Computed values

compound & space group & system & functional & remark & highest phonon wavenumber at q = 0 (without LO–TO splitting) [cm-1] & observed \\
\hline
WMoO$_6$ & P4mm & at p = 9 GPa & DFT-PBE & without LO-TO splitting & 1054 & - \\
LaBiRu2O6 & R32 & - & MACE-MPA-0 (machine-learned potential) & without LO-TO splitting & 482 & - \\
GaTaC2 & P63mc & - & DFT-PBE & without LO-TO splitting & 823 & - \\
BaSrPb$_2$O$_6$ & Fm-3m & - & WC & without LO-TO splitting & 671 & - \\
LiCaHSnO4 & P21 & - & MACE-MPA-0+D3(BJ) (machine-learned potential) & without LO-TO splitting & 2201 & - \\
SnPbSi & P3m1 & - & PET-MAD-S 1.6 (machine-learned potential) & without LO-TO splitting & 336 & - \\
defect chalcopyrite zinc gallium selenide & I-4 & +3% biaxial (001) strain at constant perpendicular cell length & DFT-PBE & without LO-TO splitting & 228 & unstrained ZnGa2Se4 (I-4): highest zone-centre phonon = 259 cm⁻¹ (room-temperature Raman) \\
β-MoGe2 & I4/mmm & -1% biaxial strain in the (001) plane & DFT-PBE & without LO-TO splitting & 247 & - \\
Co$_2$PBr & P-6m2 & - & MACE-MPA-0 (machine-learned potential) & without LO-TO splitting & 271 & - \\
CsCl-type cesium bromide & Pm-3m & - & PET-OMAD-S (machine-learned potential) & without LO-TO splitting & 67 & highest zone-centre phonon = 76.39 cm⁻¹ (measured phonon dispersion) \\
BiBr & C2/m & - & rVV10 & without LO-TO splitting & 141 & - \\
Sb2Se2Te & R-3m & +1% biaxial strain in the (0001) plane & PBE+D3(BJ) & without LO-TO splitting & 188 & - \\
Au$_3$InGa$_2$C$_3$ & P-62m & - & PET-MAD-S 1.6 (machine-learned potential) & without LO-TO splitting & 650 & - \\
AuGaSe$_2$ & P3m1 & - & MACE-MPA-0 (machine-learned potential) & without LO-TO splitting & 229 & - \\
B20 RuGe & P213 & - & DFT-PBEsol & without LO-TO splitting & 297 & - \\
zinc-blende aluminum nitride & - & (111) biaxial strain, ε = +1.5% & DFT-PBEsol & without LO-TO splitting & 639 & AlN (F-43m): highest zone-centre phonon = 646 cm⁻¹ (film, infrared spectroscopic ellipsometry) \\
rock-salt niobium monocarbide & Fm-3m & - & DFT-r2SCAN & without LO-TO splitting & 511 & zone-centre TO phonon = 17 THz, or 567 cm⁻¹ (zone-centre optical mode, TO and LO not distinguished) \\
mercury sulfide & P3$_2$21 & - & DFT (LDA) & doubtful: it relaxed to a cell whose proportions differ from the given one's by over 8%; without LO-TO splitting & 313 & highest zone-centre phonon = 347.6 cm⁻¹ (cinnabar, powder, Raman spectroscopy) \\
Ga$_2$SeTe$_2$ & - & ultrathin sheet & PET-OMAD-S (machine-learned potential) & without LO-TO splitting & 187 & - \\
Sr$_2$CoTeO$_6$ & I4/m & - & PET-OMat-S (machine-learned potential) & without LO-TO splitting & 676 & Sr2CoTeO6 (P21/c): highest zone-centre phonon = 753 cm⁻¹ (powder, 295 K, unpolarised Raman scattering) \\
NiAl$_7$ & I4/mmm & (001) biaxial strain, ε = +3.6% & DFT-PBEsol & without LO-TO splitting & 345 & - \\
B1 rubidium chloride & - & at p = 1 GPa & PET-OMat-S (machine-learned potential) & without LO-TO splitting & 118 & RbCl (Fm-3m): highest zone-centre phonon = 118 cm⁻¹ (film, far-infrared transmission) \\
MoSnS$_2$Te$_2$ & Imm2 & - & SevenNet-l3i5 (machine-learned potential) & without LO-TO splitting & 352 & - \\
tantalum disilicide & I4/mmm & - & DFT-PBEsol & without LO-TO splitting & 350 & - \\
D022 titanium trialuminide & - & -1.6% axial strain in the [110] direction & DFT (LDA) & without LO-TO splitting & 382 & - \\
W2GeSi & P-6m2 & - & PET-MAD-S 1.6 (machine-learned potential) & without LO-TO splitting & 452 & - \\
trigonal Hg3SSeTe & #156 & - & DFT-PBE & without LO-TO splitting & 227 & - \\
Ca$_3$PSb & Pmm2 & (010) biaxial strain, ε = -0.75% & PET-MAD-S 1.6 (machine-learned potential) & without LO-TO splitting & 282 & - \\
calcium metatantalate & P4$_2$/mnm & - & SevenNet-0 (machine-learned potential) & without LO-TO splitting & 846 & - \\
Sc$_2$GaAlSe$_6$ & Cm & - & SevenNet-l3i5+D3(BJ) (machine-learned potential) & without LO-TO splitting & 318 & - \\
PtCoSi & F-43m & - & MACE-MPA-0 (machine-learned potential) & without LO-TO splitting & 329 & - \\
lanthanum hexaboride & Pm-3m & at p = 6 GPa & DFT-PBEsol & without LO-TO splitting & 1350 & LaB6 (Pm-3m) at ambient pressure: highest zone-centre phonon = 1262 cm⁻¹ (single crystal, A1g mode, highest of the Raman-active modes, Raman scattering) \\